Calculations on rhombohedral Ti2CO (R-3m) with linear response in PBEsol yield an electron-phonon coupling λ of 0.41. With r2SCAN, we obtain for NaMo6S8 (P-1) a density of 4.77 g/cm³, an energy above competing phases of 57 meV/atom, a cohesive energy of 4.74 eV/atom and a states at Fermi level of 0.40 per eV per atom. With r2SCAN+D4 with independent particles and r2SCAN+D4's gap, we obtain for rhombohedral SbSiTe3 (R-3) an electronic permittivity by independent particles of 17.02 and a spread of the onset of absorption between polarisations of 0.17 eV. With PBEsol, we obtain for LiMgAuIn (F-43m) a volume of 17.6 Å³ per atom. With r2SCAN, we obtain for monoclinic WOBr3 (P21/c) a theoretical band gap of 0.70 eV. When Na3PS4 (P-421c) is measured, the band gap is 4.05 eV (powder, UV-vis diffuse reflectance). With HSE06, we obtain for beta-Na3PS4 a theoretical least direct gap of 3.39 eV. With r2SCAN, we obtain for hexagonal Laves phase CaMg2 a phonon-limited resistivity at 300 K along the best direction in r2SCAN of 10.87 μΩ cm, a ratio of the highest to the lowest resistivity by direction in r2SCAN of 1.11, a phonon-limited resistivity at 77 K by Ziman's formula in r2SCAN of 1.64 μΩ cm, a rise of the phonon-limited resistivity with temperature at 300 K in r2SCAN of 0.37 % per K, a Drude lifetime of the electrons at 300 K of 23.3 fs and a plasma energy in r2SCAN of 4.24 eV. With r2SCAN, we obtain for LuZr3S6 (C2/m) a net moment of 0.00 μB per atom. With HSE06, we obtain for monoclinic Na2MgSiO4 (Pc) a theoretical least direct gap of 5.75 eV. Calculations on cubic Li8SrPt (Fm-3m) with r2SCAN yield a net moment of 0.00 μB per atom. Calculations on Zr2NCl2 (R-3m) with rev-vdW-DF2 yield a net moment of 0.00 μB per atom. Calculations on AgGeI3 (P6322) (temperature: 300) with PET-OMAD, anharmonic (SCPH), static frequency at 300 K (on a structure that the potential relaxed and DFT didn't) yield a static frequency of the lowest optical mode at Γ at 300 K by SCPH in a learned potential of 13 cm⁻¹. Calculations on cubic ZrSb3 (Im-3m) with r2SCAN+rVV10 yield an energy of formation of -0.07 eV per atom. Calculations on Rb5Na7Lu4F24 (P1) with r2SCAN, of the electrons alone, at long wavelengths yield a refractive index of 1.421 and a birefringence of 0.003. Calculations on tetragonal RbScTe4 (P4/nbm) with r2SCAN+rVV10 (remark: without LO-TO splitting) yield a top optical phonon of 216 cm⁻¹. With r2SCAN+rVV10 with independent particles and HSE06's gap, at long wavelengths, we obtain for monoclinic Y4CdCl12 (C2/m) a long-wave birefringence by independent particles of 0.217 and a long-wave refractive index by independent particles of 2.09.